Co3Sn2S2 in R-3m, -1% biaxial strain in the (10-10) plane; vdW-DF2; theoretical electronic band gap: 0.0 eV [measured: unstrained Co3Sn2S2 (R-3m): band gap = 0 eV (metallic, no gap)]
trigonal Ir3CuAl6 intermetallic in P3m1, -1% equibiaxial strain in (0001); DFT-r2SCAN; theoretical electronic band gap: 0.0 eV
orthorhombic MoOs3 intermetallic in Pmmn; HSE12s+SOC; theoretical electronic band gap: 0.0 eV
tetragonal platinum sulfide PtS in P42/mmc, -1.5% equibiaxial strain in (001); HSE06@PBE; theoretical electronic band gap: 1.4 eV [measured: PtS (tetragonal, B17, P42/mmc): band gap = 0.64 eV (polycrystal, thermal gap, p-type)]
tetragonal FeCo2Ni intermetallic in I4/mmm, constrained to the FePt2Ni lattice; PBEsol+DMFT; theoretical electronic band gap: 0.0 eV
trigonal potassium manganese vanadium fluoride KMnVF6 in P312, -2% equibiaxial strain in (0001); DFT-HSE06; theoretical electronic band gap: 3.6 eV
cubic titanium silicide Ti3Si in Fm-3m; HSEsol; theoretical electronic band gap: 0.0 eV
trigonal Hg3Zn3Se4Te2 in P3m1, -4.5% strain applied along the [0001] axis; DFT-HSE06; theoretical electronic band gap: 0.6 eV
orthorhombic yttrium scandium indium nitride Y2ScInN4 in Pmm2; DFT-HSE06; theoretical electronic band gap: 1.8 eV
TaNb2Ni2Al7 in Cm; SCAN; theoretical electronic band gap: 0.0 eV
orthorhombic Ag2CdHfSSe3 in Amm2; DFT-HSE06; theoretical electronic band gap: 1.8 eV
monoclinic Sr3SnGe5P6 in Cm, constrained to the Ca3SnGe5P6 lattice; DFT-PBEsol; theoretical electronic band gap: 0.0 eV
Mg5SSeTe3 in R3m, +1.2% uniaxial strain along [1-100]; DFT-HSE06; theoretical electronic band gap: 2.5 eV
Ti3InN in Pm-3m; HSEsol; theoretical electronic band gap: 0.0 eV
monoclinic GeS2 in P21/c, constrained to the SiS2 lattice; HSE06+D3; theoretical electronic band gap: 3.5 eV [measured: unstrained GeS2 (phase not stated): band gap = 3.4 eV]
tetragonal calcium bismuth oxide Ca5Bi2O2 in P4/mmm, +1.2% equibiaxial strain in (001); GW (G₀W₀@HSE06); theoretical electronic band gap: 2.1 eV